Calculated properties

Crystal  Space group  Case  experiment  Theory  Volume [Å³ per atom]
In2CF2  P-3m1  -  -  r²SCAN0  12.7
Zn5S2Te3  R3m  -  -  Stillinger-Weber (force field)  25.0
In2Ga3P4Sb  R3m  +0.8% biaxial strain in the (0001) plane  -  DFT (r2SCAN)  24.4
BiSeBr  P6<sub>3</sub>mc  -  -  vdW-DF-cx  31.3
ScCuCo<sub>2</sub>C  P4/mmm  -  -  DFT-PBEsol  11.2
Y<sub>2</sub>OS<sub>2</sub>  Cmc2<sub>1</sub>  -  Y2OS2 (P21/c): volume 19.20 Å³/atom (293 K, diffraction)  HSE06+D3(BJ)  18.7
Hf2ZrPb3  Cmmm  -  -  DFT-PBEsol  23.0
Ba2ZrTiO6  Fm-3m  -  -  hybrid DFT (HSE06)  13.6
In4Sn3Pb  C222  -  -  MACE-MPA-0 (machine-learned potential)  28.1
CaAlNbIr<sub>2</sub>  I-4m2  -  -  vdW-DF-C09  19.1
PdAg<sub>5</sub>  Cmmm  ε<sub>biax</sub> = +1.6% in the (100) plane  -  hybrid DFT (HSE06)  17.4
ThCr2Si2-type BaRh<sub>2</sub>As<sub>2</sub>  I4/mmm  -  -  SevenNet-l3i5 (machine-learned potential)  22.0